Computed values

Task: estimate the PBEsol result for Ga2AlPAs2 [C2].
Answer: a 5.595 angstrom, length of lattice vector b 16.77 angstrom, unit-cell edge length c 5.593 angstrom, density 4.395 g/cc, mean nearest-neighbour distance 2.396 angstrom and angle between the a and c axes of the conventional cell 90.00 degrees

Q: What does r²SCAN give for NbMo3 [Cmmm] (-1% uniaxial strain along [010])?
A: The a is 3.189 angstrom, the length of lattice vector b is 4.469 angstrom, the unit-cell edge length c is 9.051 angstrom, the density is 9.802 g/cc, the mean nearest-neighbour distance is 2.726 angstrom and the shortest center-to-vertex distance in the Nb coordination polyhedron is 2.745 angstrom.

Task: estimate the PBEsol result for Li$_2$Cd$_2$NP [R3m].
Answer: a 4.060 angstrom, unit-cell edge length c 19.41 angstrom, density 5.100 g/cc and mean nearest-neighbour distance 2.328 angstrom

Task: estimate the PBEsol result for PrRu3B2 [P6/mmm] (-1% biaxial strain in the (0001) plane).
Answer: a 5.422 angstrom, unit-cell edge length c 2.975 angstrom, density 10.21 g/cc, mean nearest-neighbour distance 2.295 angstrom, shortest center-to-vertex distance in the Ru coordination polyhedron 2.159 angstrom and maximum first-shell bond length around ruthenium 2.159 angstrom
In experiments on unstrained PrRu3B2 (P6/mmm), a = 5.554, c = 3.006 Å (diffraction).

Q: What does rev-vdW-DF2 give for SnO (tin monoxide) [Cmc2$_1$]?
A: The a is 4.600 angstrom, the length of lattice vector b is 5.150 angstrom, the unit-cell edge length c is 12.13 angstrom, the density is 6.230 g/cc, the mean nearest-neighbour distance is 2.161 angstrom and the shortest interatomic distance involving Sn is 2.161 angstrom.
Experiment gives SnO (Cmc21) a = 5, b = 5.72, c = 11.12 Å (diffraction, on the paper's own axes). Experiment gives SnO (tP4, P4/nmm) a density of 6.45 g/cm³.

Q: What does PBE give for InGa2AlO6 [Cm] (+2% uniaxial strain along [001])?
A: The a is 12.47 angstrom, the length of lattice vector b is 3.127 angstrom, the unit-cell edge length c is 6.105 angstrom, the density is 5.424 g/cc, the mean nearest-neighbour distance is 1.907 angstrom and the shortest center-to-vertex distance in the Ga coordination polyhedron is 1.857 angstrom.

Task: estimate the r²SCAN result for SrZn$_2$Sb$_2$ [P$\bar{3}$m1] (uniaxial strain ∥ [11$\bar{2}$0]: -1.5%).
Answer: a 4.505 angstrom, unit-cell edge length c 7.764 angstrom, density 5.673 g/cc, mean nearest-neighbour distance 2.817 angstrom, shortest center-to-vertex distance in the Zn coordination polyhedron 2.688 angstrom and maximum first-shell bond length around zinc 2.803 angstrom
As measured, unstrained SrZn2Sb2 (P-3m1) has a = 4.503, c = 7.721 Å (polycrystal).

Task: estimate the PBE result for Sr$_2$ZrVO$_6$ [P4/mmm].
Answer: a 5.670 angstrom, unit-cell edge length c 4.056 angstrom, density 5.265 g/cc and mean nearest-neighbour distance 2.138 angstrom

Task: estimate the PBEsol result for WMo$_2$ [P$\bar{3}$m1].
Answer: a 4.438 angstrom, unit-cell edge length c 2.720 angstrom, density 13.45 g/cc, mean nearest-neighbour distance 2.716 angstrom, shortest center-to-vertex distance in the W coordination polyhedron 2.719 angstrom and maximum first-shell bond length around tungsten 2.720 angstrom

Task: estimate the PBEsol result for SnGeSeTe [Pmm2] ((001) biaxial strain, ε = +0.75%).
Answer: a 4.184 angstrom, length of lattice vector b 5.955 angstrom, unit-cell edge length c 4.429 angstrom, density 5.987 g/cc, mean nearest-neighbour distance 2.830 angstrom and shortest center-to-vertex distance in the Te coordination polyhedron 2.992 angstrom

Task: estimate the PBEsol result for Hf$_2$Ag [I4/mmm] (external pressure of 1.5 GPa).
Answer: a 3.166 angstrom, unit-cell edge length c 11.73 angstrom, density 13.13 g/cc, mean nearest-neighbour distance 2.954 angstrom, shortest center-to-vertex distance in the Ag coordination polyhedron 2.954 angstrom and maximum first-shell bond length around silver 3.166 angstrom

Task: estimate the PBE result for Na$_2$SeO [P$\bar{6}$m2] (external pressure of 2.5 GPa).
Answer: a 4.205 angstrom, unit-cell edge length c 9.528 angstrom, density 3.208 g/cc, mean nearest-neighbour distance 2.347 angstrom, shortest center-to-vertex distance in the Se coordination polyhedron 2.483 angstrom and maximum first-shell bond length around selenium 2.860 angstrom

Q: What does PBEsol give for HfCo6Ge6 [P6/mmm] (+1% uniaxial strain along [11-20])?
A: The a is 4.983 angstrom, the unit-cell edge length c is 7.670 angstrom, the density is 9.686 g/cc, the mean nearest-neighbour distance is 2.421 angstrom, the shortest center-to-vertex distance in the Ge coordination polyhedron is 2.389 angstrom and the maximum first-shell bond length around germanium is 2.608 angstrom.

Task: estimate the rVV10 result for trigonal Mo3ReS7Te [P3m1, No. 156].
Answer: a 3.231 angstrom, unit-cell edge length c 25.52 angstrom, density 5.946 g/cc and mean nearest-neighbour distance 2.464 angstrom

Task: estimate the PBEsol result for TaOTe [Pmn21].
Answer: a 3.548 angstrom, length of lattice vector b 5.335 angstrom, unit-cell edge length c 5.592 angstrom, density 10.18 g/cc, mean nearest-neighbour distance 2.292 angstrom and shortest center-to-vertex distance in the O coordination polyhedron 2.047 angstrom

Task: estimate the PBE result for In$_2$GeSiO$_7$ [Cm].
Answer: a 6.718 angstrom, length of lattice vector b 8.860 angstrom, unit-cell edge length c 4.885 angstrom, density 5.176 g/cc, mean nearest-neighbour distance 1.773 angstrom and angle between the a and c axes of the conventional cell 102.5 degrees

Q: What does LDA give for Na$_3$LiS$_4$ [P$\bar{3}$m1]?
A: The a is 4.294 angstrom, the unit-cell edge length c is 9.605 angstrom, the density is 2.211 g/cc, the mean nearest-neighbour distance is 2.463 angstrom, the shortest center-to-vertex distance in the Na coordination polyhedron is 2.704 angstrom and the maximum first-shell bond length around sodium is 2.853 angstrom.

Task: estimate the PBEsol result for GaAlAs$_2$ [Cm] (uniaxial strain ∥ [100]: +1.6%).
Answer: a 13.55 angstrom, length of lattice vector b 4.017 angstrom, unit-cell edge length c 6.936 angstrom, density 4.410 g/cc, mean nearest-neighbour distance 2.464 angstrom and shortest center-to-vertex distance in the Al coordination polyhedron 2.461 angstrom

Task: estimate the PBEsol result for a freestanding sheet of Sn$_2$Pt$_2$S$_4$Te$_3$Se.
Answer: a 7.480 angstrom, length of lattice vector b 12.89 angstrom, mean nearest-neighbour distance 2.516 angstrom, out-of-plane distance between the outermost atoms 3.596 angstrom, shortest center-to-vertex distance in the Te coordination polyhedron 2.657 angstrom and maximum first-shell bond length around tellurium 2.877 angstrom

Task: estimate the r²SCAN result for Ti$_3$CrCN$_3$ [Cm] (uniaxial strain ∥ [001]: -2%).
Answer: a 9.943 angstrom, length of lattice vector b 3.015 angstrom, unit-cell edge length c 5.065 angstrom, density 5.540 g/cc, mean nearest-neighbour distance 2.066 angstrom and shortest center-to-vertex distance in the Ti coordination polyhedron 2.046 angstrom

Task: estimate the PBE result for GaIn3N4 [Pm].
Answer: a 5.658 angstrom, length of lattice vector b 3.484 angstrom, unit-cell edge length c 6.066 angstrom, density 6.531 g/cc, mean nearest-neighbour distance 2.075 angstrom and angle between the a and c axes of the conventional cell 90.07 degrees

Q: What does r²SCAN give for Hg$_3$Cd$_3$STe$_5$ [Pmmm] (external pressure of 6 GPa)?
A: The a is 4.077 angstrom, the length of lattice vector b is 5.883 angstrom, the unit-cell edge length c is 12.37 angstrom, the density is 9.008 g/cc, the mean nearest-neighbour distance is 2.849 angstrom and the shortest center-to-vertex distance in the Cd coordination polyhedron is 2.699 angstrom.

Q: What does PBEsol give for GaAlN$_2$ [R$\bar{3}$m] (external pressure of 6 GPa)?
A: The a is 2.903 angstrom, the unit-cell edge length c is 14.22 angstrom, the density is 5.986 g/cc, the mean nearest-neighbour distance is 2.039 angstrom, the shortest center-to-vertex distance in the Ga coordination polyhedron is 2.082 angstrom and the maximum first-shell bond length around gallium is 2.082 angstrom.

Q: What does PBEsol give for Ba$_3$ZrSn$_2$O$_9$ [P4/mmm]?
A: The a is 4.162 angstrom, the unit-cell edge length c is 12.41 angstrom, the density is 6.831 g/cc, the mean nearest-neighbour distance is 2.241 angstrom, the shortest center-to-vertex distance in the Sn coordination polyhedron is 2.055 angstrom and the maximum first-shell bond length around tin is 2.081 angstrom.